{"compound": "trigonal AlPbSb", "space_group": "P-3m1", "method": "MACE-MPA-0 (machine-learned potential)", "remark": "doubtful: it relaxed to a cell whose proportions differ from the given one's by over 8%; without LO-TO splitting", "ω_max(Γ) [cm⁻¹]": 322}
{"compound": "cubic AgInSn", "space_group": "F-43m", "method": "PET-OMat-S (machine-learned potential)", "average volume per atom [A^3/atom]": 27.0}
{"compound": "orthorhombic Bi2Se3", "space_group": "Pnma", "system": "-0.75% biaxial strain in the (001) plane", "method": "GGA-PBEsol", "average volume per atom [A^3/atom]": 27.2, "experiment": "unstrained Bi2Se3 (Pnma): volume 28.11 Å³/atom (diffraction)"}
{"compound": "tetragonal La2RhCd4Ge2", "space_group": "I4/mmm", "method": "GGA-PBEsol", "minimum optical phonon frequency ω_min at the Γ point (imaginary modes negative) [cm⁻¹]": 48.97}
{"compound": "trigonal Fe7Al2", "space_group": "P-3m1", "method": "PET-OMat-S (machine-learned potential)", "remark": "without LO-TO splitting", "ω_max(Γ) [cm⁻¹]": 354}
{"compound": "tetragonal Pb2Cd2SnS5", "space_group": "I4mm", "system": "+0.5% biaxial strain in the (110) plane", "method": "HSE", "lattice parameter a [Å]": 4.106, "unit-cell parameter c [Å]": 28.93, "ρ_calc [g/cc]": 6.253, "avg. NN distance rNN [Å]": 2.666, "minimum distance from Sn to its nearest neighbors [Å]": 2.617, "maximum first-shell Sn–neighbour separation r_max [Å]": 3.625}
{"compound": "monoclinic K2NiPbO4", "space_group": "P2/m", "method": "PBEsol+DMFT", "max. long-lived d moment (PM state) [μB]": 1.893, "largest instantaneous d-shell moment m_inst [μB]": 1.926}
{"compound": "tetragonal InBiTa2O8", "space_group": "I-4", "method": "HSE", "remark": "doubtful", "electron band mass [m_e]": 0.99}
{"compound": "cubic SrMoO3", "method": "HSE", "average volume per atom [A^3/atom]": 12.3}
{"compound": "Ta4TiC5", "space_group": "R-3m", "method": "PET-OMat-S (machine-learned potential)", "shear modulus (VRH average) [GPa]": 180.3, "Hill Young's modulus EH [GPa]": 450.8, "elastic constant C11 [GPa]": 533.4, "elastic constant C12 [GPa]": 173.0, "elastic constant C13 [GPa]": 199.2, "elastic constant C33 [GPa]": 492.9}
{"compound": "cubic TaMoW2", "space_group": "Fm-3m", "method": "vdW-DF2", "minimum optical phonon frequency ω_min at the Γ point (imaginary modes negative) [cm⁻¹]": 155.5}
{"compound": "orthorhombic Cs2HfO3", "space_group": "Cmcm", "method": "r²SCAN", "ΔE relative to P21/c [meV atom⁻¹]": -101.4}
{"compound": "monoclinic C2CuN2Se2", "space_group": "C2/m", "system": "at 0.5 GPa", "method": "rVV10", "remark": "doubtful", "electronic density of states near the Fermi level (within about 0.2 eV) [states/eV per atom]": 0.380, "maximum local spin moment [μB]": 0.000}
{"compound": "monoclinic CdHg3Mg4S2Se6", "space_group": "Cm", "system": "+1% uniaxial strain along [010]", "method": "HSE", "computed bandgap [eV]": 1.17}
{"compound": "monoclinic HfSnS4", "space_group": "C2/m", "method": "DFT-LDA", "electronic density of states near the Fermi level (within about 0.2 eV) [states/eV per atom]": 0.145}
{"compound": "Sn2S3Se", "space_group": "Fmm2", "system": "at 12 GPa", "method": "vdW-DF3-opt2", "electronic density of states near the Fermi level (within about 0.2 eV) [states/eV per atom]": 0.428}
{"compound": "monoclinic Pt3Si", "space_group": "C2/m", "system": "-1.5% biaxial strain in the (001) plane", "method": "HSEsol", "electronic density of states near the Fermi level (within about 0.2 eV) [states/eV per atom]": 0.140}
{"compound": "tetragonal V5Ga4", "space_group": "I4/mmm", "method": "PET-OMat-S (machine-learned potential)", "E_form [eV per atom]": -0.14}
{"compound": "CsMnCl3", "space_group": "Pm-3m", "method": "r²SCAN", "average volume per atom [A^3/atom]": 26.5, "experiment": "CsMnCl3 (R3m): volume 28.11 Å³/atom (diffraction)"}
{"compound": "tetragonal W2Ru", "space_group": "I4/mmm", "method": "GGA-PBEsol", "electronic density of states near the Fermi level (within about 0.2 eV) [states/eV per atom]": 1.104, "⟨vF⟩ [10⁵ m/s]": 4.307}
{"compound": "Sn2HfF8", "space_group": "C2/m", "method": "rev-vdW-DF2", "E_form [eV per atom]": -3.08}
{"compound": "trigonal GeAs4STe6", "space_group": "P-3m1", "system": "+1.5% biaxial strain in the (0001) plane, other dimensions held", "method": "SCAN+rVV10", "strain energy per atom [meV atom⁻¹]": 4.502, "mean biaxial stress (tension positive) [GPa]": 1.835}
{"compound": "tetragonal GeSiC", "space_group": "I41md", "method": "HSE", "computed bandgap [eV]": 0.00}
{"compound": "orthorhombic SnPbGe4Si10", "space_group": "Amm2", "system": "+1.5% biaxial strain in the (010) plane, other dimensions held", "method": "r²SCAN", "avg. NN distance rNN [Å]": 2.420, "minimum distance from Pb to its nearest neighbors [Å]": 2.632, "maximum first-shell Pb–neighbour separation r_max [Å]": 2.645}